Computed values

* GeSi11C2 in No. 8, neutral Si vacancy (site 11 of 11), 28-atom cell, from the pure elements: DFT-LDA (remark: doubtful: it includes the strain energy of another functional's geometry) E_f 2.54 eV
* A15 Ta3Sn: r²SCAN volume 18.6 Å³ per atom [lab value: volume 18.36 Å³/atom (diffraction)]
* HfZr2S3Te3 in No. 1, two-dimensional structure, 2 layers: HSE06+D3(BJ) (remark: doubtful) electron affinity χ 4.91 eV
* SrYCuS3 in No. 63, neutral antisite Sr on the Y sublattice, 36-atom cell, from the pure elements: PET-MAD-S 1.6+D3(BJ) (machine-learned potential) E_f 1.74 eV
* HfPtSi in Pnma, Sc substituting for Hf, 1 in 8: vdW-DF3-opt1 (remark: doubtful: it includes the strain energy of another functional's geometry) substitution energy -0.19 eV
* gamma-PdCl2 in P21/c, sheet, 1 layer: rev-vdW-DF2 electron affinity χ 5.71 eV
* MgRuGa, (100)-oriented film, about 10 Å thick (on the ordered crystal's own axes), with Zn for the outermost Ga: HISS work function 4.29 eV
* CoAl12 in Im-3: OFR2 density of electronic states g(E) within roughly 0.4 eV on either side of the Fermi level 0.393 states/eV per atom
* ZnIn2S2Se2 in No. 1: SCAN+rVV10 computed widest band gap in the vicinity of the Fermi level 1.597 eV, computed energy gap between occupied and unoccupied states 1.597 eV
* Fe2Pd3Ni in No. 12: EAM (force field) G_VRH 51.27 GPa, isotropic Young's modulus in the Voigt–Reuss–Hill (VRH) scheme 140.0 GPa, Poisson's ratio (Voigt–Reuss–Hill average) 0.365, polycrystalline P-wave velocity 4.860 km s⁻¹, vt (polycrystal) 2.242 km s⁻¹, elastic Debye temperature θD 317.5 K
* Ti3Ir (110) in No. 225, 4.4 Å film: HSE (remark: doubtful: it includes the strain energy of another functional's geometry) surface energy 1.95 J m-2
* CuGa5Te8 in No. 5, Se-for-Te substitution (site 1 of 4), 1 in 24: DFT-LDA (remark: doubtful: it includes the strain energy of another functional's geometry) substitution energy -0.38 eV
* Cs3MnH5 in No. 140, K-for-Cs substitution (8-fold site), 1 in 12: HSE computed widest band gap in the vicinity of the Fermi level 3.316 eV, computed energy gap between occupied and unoccupied states 3.316 eV, cell spin magnetic moment 20 μB, maximum spin magnetic moment on a single atom 3.848 μB
* BaNiGe (001) in No. 64, 15.4 Å film: r²SCAN average nearest-neighbor distance 2.595 angstrom, z_max − z_min of the slab's atomic positions 14.10 angstrom, closest atom–atom distance 2.202 angstrom
* RhCo5Pt2 in No. 139: r²SCAN density of electronic states g(E) within roughly 0.4 eV on either side of the Fermi level 0.832 states/eV per atom, near-EF spin polarization -66.65 %, maximum spin magnetic moment on a single atom 2.168 μB
* Sc3Rh2In3 in P-62m, Sn substituting for In, 1 in 9: r2SCAN+SOC (remark: doubtful: it includes the strain energy of another functional's geometry) substitution energy -0.18 eV
* Pd3ZnIn2 (101) in No. 123, 12.0 Å film: GGA-PBEsol surface energy 1.43 J m-2
* Ta2Mo2S3Se5 in No. 156, neutral antisite Ta on the Mo sublattice (site 2 of 2), 36-atom cell: optB88-vdW density of electronic states g(E) within roughly 0.4 eV on either side of the Fermi level 0.482 states/eV per atom
* HfTiIr2Co2Zn2 in No. 115, neutral Co vacancy, 32-atom cell, from the pure elements: MACE-MPA-0 (machine-learned potential) E_f 0.67 eV
* Y2ScInN in P4/mmm: HSE density of electronic states g(E) within roughly 0.4 eV on either side of the Fermi level 0.412 states/eV per atom
* fergusonite GdNbO4, Ir-for-Nb substitution, 1 in 4: SCAN+rVV10 cell spin magnetic moment 28 μB, maximum spin magnetic moment on a single atom 6.829 μB
* Ag3TeSe4 in No. 31: r²SCAN formation enthalpy 0.02 eV atom⁻¹
* ScAlNb2O8 in No. 8, neutral O vacancy (site 3 of 8), 36-atom cell, from the pure elements: r²SCAN E_f 6.28 eV
* Cu5In (10-10) in No. 189, 15.9 Å film: SG4 (remark: doubtful: it includes the strain energy of another functional's geometry) surface energy 1.73 J m-2